alpha-FeMoO4: calculated and measured properties

Formation energy: calculated: r2SCAN+U -1.839 eV/atom; DFT-PBEsol -1.707 eV/atom; DFT (r2SCAN) -1.911 eV/atom; hybrid DFT (HSE06) -1.858 eV/atom | expt.: -1060.2 kJ/mol, or -1.8314 eV/atom (formation enthalpy, monoclinic, 298 K); -1060 kJ/mol, or -1.831 eV/atom (formation enthalpy, 298 K, Kubaschewski's thermochemical tables)
Density: calculated: r2SCAN+U 4.62 g/cm³ | expt.: 4.368 g/cm³ (β (MnMoO4 type, monoclinic), X-ray density)